Calculated properties

With LDA, we obtain for Ge3Si in P-4m2 ((100)-plane biaxial strain: -3%) a minimum optical phonon frequency ω_min at the Γ point (imaginary modes negative) of 82.49 cm^-1.
With GFN1-xTB (tight binding), we obtain for Ge4Si in Imma (remark: doubtful: the gap is so narrow that the bands may be crossed or inverted) a computed minimum direct band gap of 0.038 eV. Experiment gives Si0.2Ge0.8 (hexagonal (lonsdaleite, 2H) random alloy, P63/mmc) a band gap of 0.57 eV (nanostructure, 4 K, photoluminescence).
With PBE, we obtain for NbW3S8 in Pmm2 (8 GPa) an average DOS within approximately ±0.4 eV of the Fermi level of 0.222 states/eV per atom.
With PBE, we obtain for HfVSe4 in P4/mmm a largest on-site spin moment of 1.869 μ_B.
Calculations on MgZn2-type ZrOs2 (3 GPa) with PBE yield a computed VBM–CBM gap of 0.0 eV. In experiments on ZrOs2 (P63/mmc) at ambient pressure, the band gap is 0 eV (a metal, no gap).
Calculations on Y2TaAsO8 in Cm (same cell size and shape as Y2TaPO8) with HSEsol yield a computed VBM–CBM gap of 4.5 eV.
With PBEsol, we obtain for Cs2GeSnCl6 in P4/mmm a computed VBM–CBM gap of 0.2 eV.
With PBEsol, we obtain for Cu10Hg2Sb4S13 in I-42m (-1% biaxial strain in the (001) plane) a lattice strain Δd/d0 of the (001) planes of 1.312 %.